Computed values

[DFT-PBEsol] In4NPAs2 in P-42m, No. 111: ρ = 5.696 g/cc, average nearest-neighbour interatomic distance = 2.373 angstrom, cell length a = 5.748 angstrom, cell parameter along the c axis = 5.772 angstrom, mean radius of the first coordination shell around the indium site = 2.245 angstrom
[DFT-PBEsol] lutetium orthoniobate in P-4m2, No. 115: ρ = 8.467 g/cc, average nearest-neighbour interatomic distance = 2.059 angstrom, cell length a = 3.526 angstrom, cell parameter along the c axis = 5.236 angstrom, average distance from the Lu site to its 4 nearest neighbors = 2.116 angstrom
[DFT-PBEsol] palladium mercury phosphide PdHgP4 in Pc, No. 7: ρ = 6.601 g/cc, average nearest-neighbour interatomic distance = 2.287 angstrom, cell length a = 6.091 angstrom, b = 4.975 angstrom, cell parameter along the c axis = 7.778 angstrom, conventional unit-cell parameter β = 113.1 °
[DFT-PBEsol] ordered Cd0.75Zn0.25S in Cmmm, No. 65: ρ = 5.841 g/cc, average nearest-neighbour interatomic distance = 2.539 angstrom, cell length a = 7.542 angstrom, b = 10.60 angstrom, cell parameter along the c axis = 3.777 angstrom, mean radius of the first coordination shell around the sulfur site = 2.620 angstrom
[rev-vdW-DF2] InLiO in Pma2: ρ = 4.815 g/cc, average nearest-neighbour interatomic distance = 1.972 angstrom, cell length a = 6.252 angstrom, b = 3.125 angstrom, cell parameter along the c axis = 9.725 angstrom, average distance from the Li site to its 2 nearest neighbors = 1.921 angstrom
[DFT-PBE] barium nickel vanadium oxide Ba2NiVO6 in P4/mmm, No. 123: ρ = 6.230 g/cc, average nearest-neighbour interatomic distance = 2.095 angstrom, cell length a = 3.929 angstrom, cell parameter along the c axis = 8.292 angstrom, average distance from the Ni site to its 4 nearest neighbors = 1.965 angstrom
[DFT-PBE] TiGe3O8 in Pmmm: ρ = 5.438 g/cc, average nearest-neighbour interatomic distance = 1.914 angstrom, cell length a = 2.913 angstrom, b = 6.418 angstrom, cell parameter along the c axis = 6.432 angstrom, average distance from the Ti site to its 6 nearest neighbors = 1.955 angstrom
[PBE+D3(BJ)] In3B5Sb8 in P3m1, No. 156: ρ = 6.720 g/cc, average nearest-neighbour interatomic distance = 2.389 angstrom, cell length a = 3.621 angstrom, cell parameter along the c axis = 29.87 angstrom, mean radius of the first coordination shell around the indium site = 3.045 angstrom
[DFT-PBE] Rh3Cu3Ni2 intermetallic in R-3m, No. 166: ρ = 9.938 g/cc, average nearest-neighbour interatomic distance = 2.495 angstrom, cell length a = 4.194 angstrom, cell parameter along the c axis = 20.29 angstrom, average distance from the Ni site to its 14 nearest neighbors = 2.728 angstrom
[DFT-PBEsol] V4MoCAs4 in P3m1, No. 156: ρ = 7.455 g/cc, average nearest-neighbour interatomic distance = 2.389 angstrom, cell length a = 3.105 angstrom, cell parameter along the c axis = 16.31 angstrom, mean radius of the first coordination shell around the vanadium site = 2.445 angstrom
[PBE+D3(BJ)] NbSSe in P-3m1, No. 164: ρ = 5.809 g/cc, average nearest-neighbour interatomic distance = 2.507 angstrom, cell length a = 3.364 angstrom, cell parameter along the c axis = 11.90 angstrom, average distance from the Nb site to its 6 nearest neighbors = 2.529 angstrom
[DFT-PBEsol] CsCl-type TlY in Pm-3m: ρ = 9.362 g/cc, average nearest-neighbour interatomic distance = 3.233 angstrom, cell length a = 3.733 angstrom, average distance from the Tl site to its 8 nearest neighbors = 3.233 angstrom [lab value: a = 3.751 Å (diffraction)]
[PBE+D3(BJ)] ordered InSe0.75S0.25 in P-6m2, No. 187: ρ = 5.317 g/cc, average nearest-neighbour interatomic distance = 2.623 angstrom, cell length a = 3.983 angstrom, cell parameter along the c axis = 33.11 angstrom
[DFT-PBEsol] ordered Hf0.75Zr0.25O2 in Pmmm, No. 47: ρ = 9.836 g/cc, average nearest-neighbour interatomic distance = 2.175 angstrom, cell length a = 3.558 angstrom, b = 5.032 angstrom, cell parameter along the c axis = 7.116 angstrom, average distance from the Zr site to its 8 nearest neighbors = 2.189 angstrom
[DFT-PBE] PrYAl4 intermetallic in F-43m, No. 216, under biaxial strain of -1% in the (001) plane: ρ = 4.541 g/cc, average nearest-neighbour interatomic distance = 2.943 angstrom, shortest bond length from Al to its first coordination sphere = 2.781 angstrom, longest center-to-vertex distance in the Al coordination polyhedron = 2.808 angstrom, ε_zz (z normal to the (001) plane) = 0.440 %
[DFT-PBE] B1 indium mononitride: ρ = 8.198 g/cc, average nearest-neighbour interatomic distance = 2.354 angstrom, cell length a = 4.708 angstrom, average distance from the N site to its 6 nearest neighbors = 2.354 angstrom [lab value: InN (wurtzite, P63mc): density 6.916 g/cm³ (X-ray density)]
[DFT-r2SCAN] elemental tantalum in Im-3m, No. 229: ρ = 16.55 g/cc, average nearest-neighbour interatomic distance = 2.868 angstrom, cell length a = 3.311 angstrom, average distance from the Ta site to its 8 nearest neighbors = 2.868 angstrom [lab value: density 16600 kg/m³ (at STP), a = 3.3 Å (bcc, 298 K)]
[DFT-r2SCAN] ordered Ba0.5Ca0.5TiO3 in P4/mmm, No. 123: ρ = 5.055 g/cc, average nearest-neighbour interatomic distance = 2.107 angstrom, cell length a = 3.931 angstrom, cell parameter along the c axis = 7.848 angstrom, average distance from the Ti site to its 6 nearest neighbors = 1.965 angstrom
[PBE+D3(BJ)] Sc6TeSe5 in P3m1, No. 156: ρ = 4.866 g/cc, average nearest-neighbour interatomic distance = 2.695 angstrom, cell length a = 3.789 angstrom, cell parameter along the c axis = 21.74 angstrom, mean radius of the first coordination shell around the scandium site = 2.785 angstrom
[DFT-r2SCAN] HfSn3O8 in Pmmm: ρ = 7.500 g/cc, average nearest-neighbour interatomic distance = 2.068 angstrom, cell length a = 3.202 angstrom, b = 6.755 angstrom, cell parameter along the c axis = 6.782 angstrom, average distance from the Sn site to its 6 nearest neighbors = 2.071 angstrom
[DFT-PBEsol] Be7HgSe6Te2 in Amm2, No. 38: ρ = 5.322 g/cc, average nearest-neighbour interatomic distance = 2.267 angstrom, cell length a = 3.779 angstrom, b = 15.13 angstrom, cell parameter along the c axis = 10.84 angstrom, average distance from the Be site to its 4 nearest neighbors = 2.293 angstrom
[rev-vdW-DF2] boron monophosphide in P6_3/mmc, No. 194: ρ = 2.188 g/cc, average nearest-neighbour interatomic distance = 1.855 angstrom, cell length a = 3.213 angstrom, cell parameter along the c axis = 7.092 angstrom, minimum B–neighbor distance d_min = 1.855 angstrom [lab value: BP (F-43m): density 2.9 g/cm³]
[DFT-PBE] ScBi2AlO6 in P-6m2: ρ = 6.906 g/cc, average nearest-neighbour interatomic distance = 2.064 angstrom, cell length a = 3.610 angstrom, cell parameter along the c axis = 12.48 angstrom, average distance from the Bi site to its 6 nearest neighbors = 2.390 angstrom
[PBE+D3(BJ)] PdSTe in P3m1, No. 156: ρ = 7.451 g/cc, average nearest-neighbour interatomic distance = 2.545 angstrom, cell length a = 3.815 angstrom, cell parameter along the c axis = 4.705 angstrom, average distance from the Pd site to its 3 nearest neighbors = 2.496 angstrom